First-principles data

Task: estimate the LDA result for ordered HfSn0.5Ge0.5O4 [Cmm2].
Answer: mean atomic volume 11.3 Å^3/atom

Q: What does PBE give for GeSc2Se2Te2 [Imm2] (at 2 GPa)?
A: The length of lattice vector a is 5.587 Å, the b-axis lattice constant is 5.745 Å, the lattice parameter c is 11.21 Å, the density ρ is 5.316 g cm⁻³, the nearest-neighbor distance averaged over all atoms is 2.699 Å and the smallest first-neighbour distance of germanium is 2.616 Å.

Q: What does PBE give for cubic perovskite BaMoO3 [Pm-3m]?
A: The frequency of the lowest Γ-point optical mode (negative values denote imaginary frequencies) is 134.4 cm⁻¹.

Task: estimate the PBEsol result for MgAgCdSn [F-43m].
Answer: density of states within about 0.2 eV of the Fermi energy 0.476 states/eV per atom and average electron speed at the Fermi level 10.53 10⁵ m/s

Task: estimate the r2SCAN result for TiSnSi2O8 [Imm2] (remark: doubtful: it includes the strain energy of another functional's geometry).
Answer: ΔE vs. Immm order -0.077 meV per atom

Task: estimate the PBEsol result for HfSiC2 [R3m].
Answer: frequency of the lowest Γ-point optical mode (negative values denote imaginary frequencies) 125.3 cm⁻¹

Q: What does PBE+U give for Sr6Gd2In4O15 [C2]?
A: The total magnetic moment per atom is 0.52 μB per atom.

Task: estimate the PBE result for La2Ag3Pd3Al4 [Amm2] ((100) plane strained biaxially by -1.6%).
Answer: mean atomic volume 19.2 Å^3/atom

Task: estimate the PBE result for CuGaAsCl [I2_12_12_1] (remark: doubtful: the gap is so narrow that the bands may be inverted).
Answer: average electron effective mass 0.08 m₀

Q: What does PBEsol give for TiWO5 [Amm2] (uniaxial ε_[001] = +4.5%, ε⊥ = 0) (remark: doubtful)?
A: The density of states within about 0.2 eV of the Fermi energy is 0.085 states/eV per atom.

Q: What does LDA give for CaCd2AsBi [P3m1]?
A: The density of states within about 0.2 eV of the Fermi energy is 0.044 states/eV per atom.

Task: estimate the MACE-MPA-0 (machine-learned potential) result for TaW [I4_1/amd].
Answer: mean atomic volume 17.0 Å^3/atom

Task: estimate the PBEsol result for ordered Hf0.5Zr0.5O2 [Pc] ((100) plane strained biaxially by +1%).
Answer: calculated min. direct gap 3.730 eV

Q: What does PBE+U give for GdTl9Te6 [I4/m]?
A: The length of lattice vector a is 9.009 Å and the lattice parameter c is 13.58 Å.
In the lab, it shows a = 8.87, c = 13.027 Å (polycrystal, powder X-ray diffraction).

Task: estimate the PBE+U result for C2/c ferrous metasilicate clinopyroxene.
Answer: total magnetic moment per atom 0.80 μB per atom

Task: estimate the PBEsol result for ordered Zr0.4Ti0.6N [C2/m].
Answer: E_form -1.91 eV/atom

Task: estimate the WC result for Ge6SeTe5 [Cm].
Answer: hole conductivity effective mass (directional harmonic mean) 0.255 m₀

Q: What does PBE give for a freestanding sheet of carbon (C) (in-plane εxx = εyy = +2.4%)?
A: The E(ε) − E(0) is 36.70 meV per atom and the average in-plane stress σ2D (+ tensile, − compressive) is 8.805 N/m.

Task: estimate the LDA result for 2H-Si0.5Ge0.5.
Answer: bulk modulus B0 86 GPa

Task: estimate the PBE+U result for Na8Tl6Co2O9 [P-3].
Answer: mean atomic volume 18.9 Å^3/atom

Task: estimate the PBEsol result for Ru2FeV [Fm-3m].
Answer: Debye temperature (elastic) 469.1 K

Q: What does PBEsol give for NbP2O6 [Pbca]?
A: The mean atomic volume is 13.0 Å^3/atom.

Task: estimate the PBEsol result for ordered Ge0.625Si0.375 [P3m1].
Answer: frequency of the lowest Γ-point optical mode (negative values denote imaginary frequencies) 49.85 cm⁻¹

Q: What does Tersoff (force field) give for low cristobalite (silicon dioxide) (ε_biax = +2% in the (100) plane, all other strains zero)?
A: The E(ε) − E(0) is 3.229 meV per atom and the ⟨σ∥⟩ (tension positive) is 1.750 GPa.